Computed values

| crystal | space group | system | theory | remark | result | experimental value |
|---|---|---|---|---|---|---|
| 2H-AlN | - | -0.5% biaxial strain in the (0001) plane | MEAM (force field) | - | lowest optical phonon at the zone centre (negative if imaginary) 189.3 cm⁻¹ | - |
| orthorhombic In2NP | Pmc21, orthorhombic | +1% uniaxial strain along [100] | SevenNet-l3i5+D3(BJ) (machine-learned potential) | - | lowest optical phonon at the zone centre (negative if imaginary) 58.74 cm⁻¹ | - |
| bayerite H3AlO3 | P21/c | -1% biaxial strain in the (100) plane | PBE+D3(BJ) | - | mean electron effective mass 0.43 m_e | - |
| Sr2MnO3 | Immm | - | DFT (r2SCAN) | - | net magnetic moment 0.59 μB/atom | - |
| CoCu3 | Pmmm | +3% biaxial strain in the (001) plane | SevenNet-l3i5 (machine-learned potential) | - | energy relative to the unstrained cell 19.90 meV/atom; mean in-plane stress, positive in tension 8.938 GPa | - |
| trigonal ordered Cd0.5Hg0.5S | P3m1, trigonal | +2% uniaxial strain along [11-20] | DFT (PBEsol) | - | lattice constant a 4.136 Å; lattice constant c 13.46 Å; density 6.191 g/cm³; mean distance to the nearest neighbour 2.539 Å; shortest distance from S to its first shell of neighbours 2.531 Å; longest distance from S to its first shell of neighbours 2.556 Å | - |
| orthorhombic WGeSi | Cmcm, orthorhombic | - | DFT (r2SCAN) | - | formation energy -0.07 eV/atom | - |
| rhombohedral Li2Mn3GaO8 | R-3m, rhombohedral | at 8 GPa | SevenNet-l3i5 (machine-learned potential) | - | volume 9.8 Å³/atom | - |
| Pb2ZrTiO6 | Pmm2 | started as Pmm2 | SevenNet-l3i5+D3(BJ) (machine-learned potential) | without LO-TO splitting | highest zone-center phonon frequency 701 cm-1 | - |
| orthorhombic PtAuSn8 | C222, orthorhombic | -1.2% biaxial strain in the (010) plane | DFT (PBE) | - | longest distance from Au to its first shell of neighbours 2.923 Å; strain normal to the (010) plane 1.422 % | - |
| InAuO | Cmme | at 6 GPa | DFT (r2SCAN) | - | longest distance from In to its first shell of neighbours 2.273 Å; change in volume -11.18 % | - |
| C54 TiSi2 | Fddd, orthorhombic | +2% uniaxial strain along [001] | DFT (PBE) | - | volume 14.4 Å³/atom | unstrained TiSi2 (Fddd): volume 14.14 Å³/atom (diffraction) |
| antiperovskite Sc3BIn | Pm-3m, cubic | - | DFT (r2SCAN) | - | bulk modulus 83 GPa | - |
| InTe | P63/mmc | +0.75% uniaxial strain along [11-20] | PBE+D3(BJ) | - | volume 35.6 Å³/atom | unstrained InTe (Fm-3m): volume 29.22 Å³/atom (diffraction) |
| trigonal CoAgAl | P3m1, trigonal | - | EAM (force field) | without LO-TO splitting | highest zone-center phonon frequency 277 cm-1 | - |
| InAlO3 | R32 | - | DFT (PBEsol) | - | volume 10.8 Å³/atom | - |
| HfZrNbN3 | P3m1 | +1.5% biaxial strain in the (0001) plane | DFT (PBE) | - | lattice constant a 3.253 Å; lattice constant c 7.700 Å; density 9.524 g/cm³; mean distance to the nearest neighbour 2.252 Å; shortest distance from N to its first shell of neighbours 2.241 Å; longest distance from N to its first shell of neighbours 2.335 Å | - |
| tetragonal Ba2TiSnO6 | P4/mmm, tetragonal | +0.5% biaxial strain in the (001) plane | rigid-ion Morse (force field) | - | volume 13.5 Å³/atom | - |
| cubic MnGa4 | Im-3m, cubic | +3.6% biaxial strain in the (001) plane | DFT (PBE) | - | volume 18.6 Å³/atom | - |
| trigonal TaNbCN | P3m1, trigonal | +1% uniaxial strain along [1-100] | PET-OMAD-S (machine-learned potential) | - | energy relative to the unstrained cell 1.432 meV/atom; uniaxial stress, positive in tension 4.049 GPa | - |
| tetragonal PbBe2Ge2 | P4/nmm, tetragonal | +1.5% uniaxial strain along [100] | PET-OMAD-S (machine-learned potential) | - | volume 16.8 Å³/atom | - |
| cubic Li2CdPb | Fm-3m, cubic | - | DFT (LDA) | - | density of states within about 0.2 eV of the Fermi level 0.328 states/eV per atom | - |
| orthorhombic Pd3AuCu4 | Pmm2, orthorhombic | - | DFT (PBEsol) | - | theoretical band gap 0.00 eV | - |
| hexagonal TiSe | P63/mmc, hexagonal | +1.2% biaxial strain in the (0001) plane | DFT (PBEsol) | - | lattice constant a 3.398 Å; lattice constant c 6.695 Å; density 6.293 g/cm³; mean distance to the nearest neighbour 2.579 Å; shortest distance from Ti to its first shell of neighbours 2.579 Å; longest distance from Ti to its first shell of neighbours 2.579 Å | unstrained TiSe (NiAs type (B8), P63/mmc): a = 3.56, c = 6.22 Å |
| hexagonal MoSSe | P63mc, hexagonal | +2.4% biaxial strain in the (0001) plane | GFN1-xTB (tight binding) | doubtful: it relaxed to a cell whose proportions differ from the given one's by over 8% | lowest optical phonon at the zone centre (negative if imaginary) 14.63 cm⁻¹ | - |
| Ni3Au | Pm-3m | - | MACE-MPA-0 (machine-learned potential) | without LO-TO splitting | highest zone-center phonon frequency 225 cm-1 | - |
| rhombohedral YOF | R-3m | started as R-3m | DFT (PBEsol) | - | theoretical smallest direct gap 4.979 eV | band gap 7.2 eV (powder) |
| tetragonal Pb3Sn2ZnS6 | P4mm, tetragonal | at 0.5 GPa | DFT (PBEsol) | - | volume 23.6 Å³/atom | - |
| Cd4Pd3AuPb4 | C222 | - | DFT (PBEsol) | - | density of states within about 0.4 eV of the Fermi level 0.427 states/eV per atom | - |
| tetragonal Au2ZnGeS4 | I-42m, tetragonal | - | PET-MAD-S 1.6 (machine-learned potential) | - | lowest optical phonon at the zone centre (negative if imaginary) -56.96 cm⁻¹ | - |
| fcc Ag | - | - | DFT (PBEsol) | doubtful | bulk modulus 119 GPa | bulk modulus 101 GPa |
| cubic CaAu5 | F-43m, cubic | -3% biaxial strain in the (111) plane, other dimensions held | DFT (r2SCAN) | - | theoretical band gap 0.00 eV | unstrained CaAu5 (AuBe5 type, F-43m): band gap 0 eV (a metal, no gap) |